Calculated properties

Within PBEsol, Ga2AlP2As (space group No. 8) (+1.6% uniaxial deformation along [100]) is found to have a cell volume per atom of 21 Å³ per atom.

Within GFN1-xTB (tight binding), SnGe12Si3 (space group P3m1) is found to have a cell volume per atom of 24 Å³ per atom.

ordered Ba0.5Ca0.5Eu2 (space group No. 123) was studied in PBEsol, where its cell volume per atom equals 41 Å³ per atom.

HP-bismuth sesquioxide (-0.8% isotropic strain within the (0001) plane) was studied in PET-OMat-S (machine-learned potential), where its cell volume per atom equals 17 Å³ per atom. Measurements on unstrained Bi2O3 (P-421c) find a volume of 16.91 Å³/atom (diffraction).